Calculated properties

DFT (PBE) run on TiSSe, selenium-site chlorine in a sheet, 1/12 substitution finished: a-axis length = 3.477 Å, thickness d from the bottommost to the topmost atom = 3.010 Å, average nearest-neighbor distance at the 3-coordinate dopant site = 2.590 Å, relative variation of the area per atom = 0.113 %
DFT-LDA run on NaInSe₂ (space group R-3m), (11-20) facet, 7.9 Å thick layer (remark: doubtful: it includes the strain energy of another functional's geometry) finished: E_surf = 0.44 J/m^2
DFT (r2SCAN) run on zinc-blende HgS, (110) facet, 4.2 Å thick layer finished: E_surf = 0.18 J/m^2
DFT (PBEsol) run on AgAs₂ (space group Pnnm), (001) facet, 9.1 Å thick layer finished: work function = 4.30 eV
DFT-LDA run on Ga₃Te₂Se (space group Cm) finished: computed E_g^dir = 0.688 eV; vs experiment: Ga3Te2Se (alloy, C2/m): band gap 1.78 eV (nanostructure, room-temperature photoluminescence)
DFT (PBEsol) run on Rb3NaLi4O4 (space group Pm) finished: formation enthalpy = -1.43 eV/atom
DFT (r2SCAN) run on ordered Zr₀.₅Ti₀.₅Si (space group P2₁/m), (100) facet, 15.4 Å thick layer finished: electronic density of states near the Fermi level (within about 0.2 eV) = 0.475 states/eV per atom
DFT (PBEsol) run on ordered ZnS₀.₅Te₀.₅ (space group R3m), (11-20) facet, 6.1 Å thick layer finished: computed bandgap = 1.72 eV; vs experiment: bulk ZnS0.5Te0.5 (alloy): band gap 2.36 eV
PBE0@PBE run on Cd₂Zn₂S₃Se (space group P3m1) finished: computed width of the largest electronic gap close to E_F = 2.428 eV, computed HOMO-LUMO energy gap ΔE_HL = 2.428 eV
MACE-MPA-0 (machine-learned potential) run on monoclinic HfO₂, (001) facet, 5.2 Å thick layer finished: E_surf = 0.98 J/m^2
WC run on fcc Au, (111) facet, 11.8 Å thick layer (remark: doubtful: it includes the strain energy of another functional's geometry) finished: E_surf = 0.97 J/m^2; vs experiment: Au (Fm-3m): mean surface energy 1.39 J/m² (polycrystal)
rSCAN run on PbSnTe₂ (space group Pmma) finished: electronic density of states near the Fermi level (within about 0.4 eV) = 0.102 states/eV per atom
DFT (PBE) run on anti-CdI2-type Ag₂F, (10-10) facet, 5.1 Å thick layer finished: electronic density of states near the Fermi level (within about 0.2 eV) = 0.211 states/eV per atom
DFT (r2SCAN) run on Nb2Cd3P4 (space group P-43m), Ag substituting for Cd, 1 in 12 finished: electronic density of states near the Fermi level (within about 0.4 eV) = 0.547 states/eV per atom
DFT (PBE) run on ordered Hf₀.₅Zr₀.₅Se₂, 2D sheet finished: ionization potential (IP) = 5.60 eV
DFT (r2SCAN) run on ordered Sc₀.₇₅Al₀.₂₅N (space group C2/m), scandium-site titanium (site 1 of 2), x_Ti = 8.33% finished: a-axis length = 10.26 Å, lattice constant b = 3.095 Å, length of lattice vector c = 5.386 Å, average nearest-neighbor distance at the 6-coordinate dopant site = 2.133 Å, relative change in volume per atom = -1.560 %